{"compound": "Zn3S2Se", "space_group": "No. 44", "system": "(010) facet, t_film = 17.3 Å", "method": "optB88-vdW", "EA [eV]": 4.12}
{"compound": "ordered Ga0.5Al0.5N", "space_group": "No. 160", "system": "(11-20) facet, t_film = 6.3 Å", "method": "PBEsol", "EA [eV]": 3.78}
{"compound": "ZrO2 (zirconium oxide)", "space_group": "No. 137", "system": "(100) facet, t_film = 3.6 Å", "method": "revPBE", "EA [eV]": 2.49, "expt.": "ZrO2 (phase not stated): electron affinity 2.5 eV"}
{"compound": "tetragonal hafnium dioxide", "system": "(100) facet, t_film = 10.8 Å", "method": "PBE", "EA [eV]": 2.01, "expt.": "HfO2 (phase not stated): electron affinity 2.7 eV"}
{"compound": "gamma-gallium(II) selenide", "system": "2D slab, 4-layer", "method": "r2SCAN", "remark": "doubtful", "EA [eV]": 3.95, "expt.": "GaSe (phase not stated): electron affinity 3.35 eV"}
{"compound": "HfPtSe4", "system": "sheet", "method": "HSE06", "EA [eV]": 4.33}
{"compound": "HfZrO4", "space_group": "Pmmn", "system": "(100) surface, 7.2 Å film", "method": "PBE", "EA [eV]": 2.33}
{"compound": "cubic K2SiF6", "space_group": "Fm-3m", "system": "(110) surface, 11.5 Å film", "method": "PBE+D3(BJ)", "EA [eV]": 1.41}
{"compound": "BaS2", "space_group": "Cmcm", "system": "(001) surface, 12.0 Å film", "method": "PBE+D3(BJ)", "EA [eV]": 2.92}
{"compound": "LiCl (lithium chloride)", "system": "thin film exposing the (110) face, slab thickness of about 7 Å", "method": "r2SCAN", "EA [eV]": 1.18}
{"compound": "Ga3P2As", "space_group": "No. 36", "system": "(110) facet, t_film = 7.6 Å", "method": "PBE", "EA [eV]": 3.72}
{"compound": "Ruddlesden–Popper Cs2CdCl4", "space_group": "I4/mmm", "system": "(100) surface, 8.1 Å film", "method": "HSE06", "EA [eV]": 2.38}
{"compound": "LuNbO4 (lutetium orthoniobate)", "space_group": "No. 13", "system": "(001) facet, t_film = 10.5 Å", "method": "PBE", "EA [eV]": 4.06}
{"compound": "chalcopyrite lithium indium ditelluride", "system": "(110) facet, t_film = 6.9 Å", "method": "HSE06@PBE", "EA [eV]": 3.58}
{"compound": "alpha-germanium monoselenide", "space_group": "No. 62", "system": "2D slab, 3-layer", "method": "LDA", "EA [eV]": 3.88, "expt.": "GeSe (Pnma): electron affinity 4.27 eV (ionisation energy less the band gap)"}
{"compound": "In2AlAs3", "space_group": "No. 119", "system": "(100) facet, t_film = 8.4 Å", "method": "HSE06@PBE", "EA [eV]": 3.69}
{"compound": "Ga3As2Sb", "space_group": "No. 44", "system": "(100) facet, t_film = 6.2 Å", "method": "HSE06@PBE", "EA [eV]": 4.49}
{"compound": "MgZnO2", "space_group": "P3m1", "system": "(11-20) surface, 4.9 Å film", "method": "PBEsol", "EA [eV]": 3.46}
{"compound": "LiAlS2 (lithium aluminum disulfide)", "space_group": "No. 160", "system": "(11-20) facet, t_film = 11.3 Å", "method": "HSE06", "EA [eV]": 3.41}
{"compound": "SiO2 (silicon dioxide)", "space_group": "No. 20", "system": "(110) facet, t_film = 13.2 Å", "method": "PBEsol", "EA [eV]": 4.54, "expt.": "SiO2 (amorphous): electron affinity 0.9 eV (298 K)"}
{"compound": "zinc-blende InP", "space_group": "F-43m", "system": "(110) surface, 12.5 Å film", "method": "HSE06@PBE", "EA [eV]": 3.80, "expt.": "electron affinity 4.4 eV ((110) face, derived from the photoelectric threshold)"}
{"compound": "InGaAlAs3", "space_group": "No. 44", "system": "(010) facet, t_film = 4.1 Å", "method": "PBEsol", "EA [eV]": 3.90}
{"compound": "wurtzite AlN", "space_group": "P63mc", "system": "(10-10) surface, 16.2 Å film", "method": "HSE06@PBE", "EA [eV]": 2.58, "expt.": "AlN (P63mc): electron affinity 1.9 eV"}
{"compound": "BiSbSTe2", "space_group": "Pm", "system": "(010) surface, 14.7 Å film", "method": "r2SCAN", "EA [eV]": 4.30}